DFT results

alpha-GeTe in R3m, -2.4% biaxial strain in the (10-10) plane | GGA-PBEsol (remark: doubtful: a label or description may not fit the structure that was computed) | κ<sub>ph</sub>(300 K) perpendicular to the c axis: 4.477 W/(m K) | lattice thermal conductivity parallel to c (300 K): 5.222 W/(m K); vs lab value: unstrained GeTe (R3m): thermal conductivity = 1.75 W/(m K) (polycrystal, 295 K, less the electrons' part, laser flash), thermal conductivity = 4.4 W/(m K)
InAl<sub>5</sub>N<sub>6</sub> in P31m | GGA-PBEsol (remark: doubtful) | κ<sub>ph</sub>(300 K) perpendicular to the c axis: 74.47 W/(m K)
Sc<sub>2</sub>AlN<sub>3</sub> in P-3m1, +2.4% biaxial strain in the (0001) plane | r²SCAN (remark: doubtful: two programs disagree under PBEsol) | κ<sub>ph</sub>(300 K) perpendicular to the c axis: 11.75 W/(m K)
Cd<sub>3</sub>S<sub>2</sub>Se in P6<sub>3</sub>mc | r²SCAN (remark: doubtful) | κ<sub>ph</sub>(300 K) perpendicular to the c axis: 8.876 W/(m K)
In<sub>8</sub>Bi<sub>3</sub>P<sub>5</sub> in I-4m2 | GGA-PBEsol (remark: metallic, and in good metals electrons carry most of the heat; the lattice part leaves out scattering by electrons, so may be too high) | κ<sub>ph</sub>(300 K) perpendicular to the c axis: 3.583 W/(m K) | lattice thermal conductivity parallel to c (300 K): 3.179 W/(m K)
LuAlWO<sub>6</sub> in P312 | r²SCAN (remark: doubtful: two programs disagree under PBEsol) | κ<sub>ph</sub>(300 K) perpendicular to the c axis: 7.340 W/(m K)
SrPbTe<sub>2</sub> in R-3m | r²SCAN (remark: doubtful) | κ<sub>ph</sub>(300 K) perpendicular to the c axis: 1.189 W/(m K)
BaFCl in P-6m2 | r²SCAN (remark: doubtful: two programs disagree under PBEsol) | κ<sub>ph</sub>(300 K) perpendicular to the c axis: 2.304 W/(m K)
ZnCdS2 in P-4m2 | GGA-PBEsol | κ<sub>ph</sub>(300 K) perpendicular to the c axis: 15.47 W/(m K) | lattice thermal conductivity parallel to c (300 K): 13.91 W/(m K) | isotopically pure lattice thermal conductivity κ<sub>pure</sub> at 300 K, averaged over x, y and z: 16.03 W/(m K)
Al3AsSb2 in P3m1 | r²SCAN (remark: doubtful: two programs disagree under PBEsol) | κ<sub>ph</sub>(300 K) perpendicular to the c axis: 41.25 W/(m K)